First-principles data

* CaGaGeH (space group P3m1): PBE mh* (harmonic average over directions) 0.141 m₀
* Li6CdCl8 (space group Fm-3m): MACE-MPA-0 (machine-learned potential) longitudinal sound velocity vl (polycrystalline) 4.686 km/s, polycrystalline shear wave velocity 2.653 km/s, Debye temperature ΘD from the average sound velocity 328.6 K
* K5CuSe3 (space group P-62m): PET-OMat-S (machine-learned potential) average volume per atom 36.4 A^3/atom
* rhombohedral BaTiO3 (space group R3m), +3% biaxial strain in the (0001) plane: rigid-ion Morse (force field) (remark: doubtful) energy relative to the unstrained structure 25.15 meV per atom, half-trace of the in-plane stress tensor (compression negative) 9.922 GPa
* ordered Al1.5Ga1.5N2As (space group P3m1): PET-MAD-S 1.6 (machine-learned potential) frequency of the lowest Γ-point optical mode (negative values denote imaginary frequencies) 49.67 cm-1
* Bi3Te2Se (space group P3m1): HSE06@PBE (remark: doubtful: the step to a band edge, which was taken from another method's bands, may not hold here) calculated band gap Eg 0.33 eV
* Sr2AsF (space group P4/mmm): r²SCAN ΔEf -2.38 eV per atom
* Ag: PBE+D3(BJ) (remark: doubtful) average DOS within approximately ±0.2 eV of the Fermi level 0.264 states/eV per atom
* Li2HfMoO6 (space group C2): PBE0@PBE calculated band gap Eg 5.21 eV
* ordered CdSe0.75Te0.25 (space group P3m1), ε_[0001] = +3%, uniaxial: LDA average volume per atom 29.3 A^3/atom
* Mn2PtNi9 (space group P4/mmm): PBEsol calculated band gap Eg 0.00 eV
* ordered Zr0.5Ti0.5O2 (space group P-4m2): LAK calculated band gap Eg 2.97 eV; vs experiment: Zr0.5Ti0.5O2 (alloy, Pbcn): band gap = 3.65 eV (diffuse reflectance at room temperature)
* Hg2SSe (space group P-4m2), on the lattice of Cd2SSe: AM05 G_Hill 10.24 GPa, Young's modulus (Voigt–Reuss–Hill average) 29.29 GPa, single-crystal elastic constant C33 79.60 GPa, single-crystal elastic constant C44 17.81 GPa, polycrystalline shear wave velocity 1.126 km/s, Debye temperature ΘD from the average sound velocity 128.1 K
* NiCdGa4Bi4 (space group C222): PBE average DOS within approximately ±0.2 eV of the Fermi level 0.511 states/eV per atom
* 2H-WSe2: PBE mh* (harmonic average over directions) 0.829 m₀; vs experiment: WSe2 (1H monolayer, P63/mmc): hole mass = 0.42 m_e (monolayer, doped, scanning SET compressibility)
* CdB2ZrO6 (space group R-3), +2% biaxial strain parallel to (0001), zero out-of-plane strain: rVV10 electron effective mass m* 0.64 m₀